Simulation summary

C (space group Fd-3m), +4.5% shear strain between [110] and [001] by r2SCAN => energy relative to the unstrained cell 20.95 meV/atom, shear stress 26.35 GPa
CaHP (space group Pnma, no. 62) by r2SCAN (remark: doubtful) => mean electron mass 0.49 m_e
HfAuAl (space group F-43m, no. 216) by DD-r2SCANH => calculated band gap 0.99 eV
Sc2HfIr2 (space group P-3m1, no. 164), +0.75% uniaxial deformation along [11-20] by BLYP => density of states within about 0.2 eV of the Fermi level 0.617 states/eV per atom, energy relative to the unstrained cell 0.404 meV/atom, uniaxial stress, positive in tension 0.834 GPa
ZrNbGe2Sb2 (space group P4mm, no. 99), -2% (001) biaxial strain by MACE-MPA-0 (machine-learned potential) => volume 19.6 Å³/atom
SrZnW2O8 (space group I-4, no. 82) by PBEsol (remark: doubtful: two programs disagree under PBEsol) => hole mass (harmonic mean over directions) 2.064 m_e
BiSb5O8S (space group P1, no. 1) by optPBE-vdW => volume 18.4 Å³/atom
CaRuIrSi2 (space group I-4m2, no. 119) by PBEsol+DMFT => largest lasting moment of a d shell in the paramagnet 0.050 μB, largest instantaneous moment of a d shell 1.385 μB, mass enhancement of the quasiparticles 1.047
CdHg5S4Se2 (space group P1, no. 1) by r2SCAN+D3(BJ) => bulk modulus 28 GPa
Pt4Cu (space group I4/mmm, no. 139) by r2SCAN => energy of formation -0.07 eV/atom
InGa5NPSb4 (space group Pmm2) by HSE06 => calculated band gap 0.00 eV
B2PAs (space group P-4m2, no. 115), +1.5% (100) biaxial strain by PBEsol => energy relative to the unstrained cell 6.812 meV/atom, mean in-plane stress, positive in tension 5.676 GPa
In2GaNSb2 (space group P3m1, no. 156) by r2SCAN (remark: doubtful: the average over energy may be far from the value at the Fermi level itself, and can even change the other way) => density of states within about 0.2 eV of the Fermi level 0.178 states/eV per atom
Au6SnSb (space group Fm-3m, no. 225) by TPSS => calculated band gap 0.00 eV
RhCoPd2As2 (space group P-4m2, no. 115) by r2SCAN+rVV10 => energy of formation -0.38 eV/atom
V2SSeTe2 (space group P3m1, no. 156) by LDA (remark: doubtful) => volume 19.9 Å³/atom
Co2SiGe2 (space group P-3m1) by LDA => density of states within about 0.2 eV of the Fermi level 0.476 states/eV per atom
Mo2Pt2Se7Te (space group P3m1, no. 156), same cell size and shape as Zr2Pt2Se7Te by rVV10 (remark: doubtful: two programs disagree under rVV10) => net moment 0.35 μB/atom
ordered MgS0.25Se0.75 (space group Cm, no. 8) by revM11 => calculated band gap 8.51 eV
B1 MgSe, +1.2% uniaxial deformation along [001] by PET-OMAD-S (machine-learned potential) => energy relative to the unstrained cell 0.971 meV/atom, uniaxial stress, positive in tension 1.249 GPa
SrCdS2O8 (space group R-3), on the lattice of SrMgS2O8 by PBEsol => calculated band gap 4.76 eV
L10 NiFe (space group P4/mmm), +1% biaxial strain in the (110) plane by LAK => volume 11.9 Å³/atom; vs experimental value: unstrained NiFe (P4/mmm): volume 11.49 Å³/atom (diffraction)
YPtGe (space group P63mc, no. 186) by HSE06 (remark: doubtful) => volume 19.8 Å³/atom
MgCdHgTe3 (space group Cm, no. 8) by HSE06 => calculated smallest direct gap 1.489 eV